Stillinger-Weber (force field) gives Hg4 S3 Te1 (space group Cm) a bulk modulus of 60 GPa.

PBEsol+D3(BJ) predicts that Lu2ZnS4 (space group Fd-3m) has a bulk modulus of 77 GPa.

SevenNet-l3i5 (machine-learned potential) predicts that Pd1 Pt1 Si1 (space group Pm) has a bulk modulus of 187 GPa.

PET-OMAD-S+D3(BJ) (machine-learned potential) gives zinc-blende cadmium(II) telluride a bulk modulus of 45 GPa. In the lab, CdTe (F-43m) shows a bulk modulus of 42 GPa (zincblende, powder, high-pressure XRD).

SevenNet-0 (machine-learned potential) predicts that Cr2MoO9 (space group Cmmm) has a bulk modulus of 115 GPa.

DFT-PBE predicts that Ge1 Si1 W1 (space group I4mm) has a bulk modulus of 193 GPa.

DFT-PBE gives La1 O1 P1 Zn1 (space group P4/nmm) a bulk modulus of 73 GPa.

DFT-r2SCAN gives Al1 Co1 (space group Pm$\bar{3}$m) (lattice fixed to that of TiCo) a bulk modulus of 62 GPa. When unstrained Al1 Co1 (CsCl type, Pm-3m) is measured, the bulk modulus is 162 GPa.

PET-OMat-S+D3(BJ) (machine-learned potential) predicts that anti-K2NiF4-type Ba$_{4}$Bi$_{2}$O has a bulk modulus of 34 GPa.

DFT (LDA) predicts that Ir1 O4 Ru1 (space group Cmmm) has a bulk modulus of 324 GPa.

DFT-PBE predicts that Ba1 Be3 O4 (space group P$\bar{6}$2c) has a bulk modulus of 132 GPa.

MACE-MPA-0 (machine-learned potential) predicts that Ga2 Gd1 In1 O6 (space group Cm) has a bulk modulus of 110 GPa.

DFT-PBEsol predicts that L12 PdAu$_{3}$ has a bulk modulus of 180 GPa.

EAM (force field) predicts that FePt2Pd (space group Pmmm) has a bulk modulus of 255 GPa.

PET-MAD-S 1.6+D3(BJ) (machine-learned potential) predicts that 1T-SnSe2 (space group P-3m1) has a bulk modulus of 37 GPa.

DFT-PBE gives yttrium(III) nitride (space group Fm$\bar{3}$m) (lattice fixed to that of ScN) a bulk modulus of 397 GPa.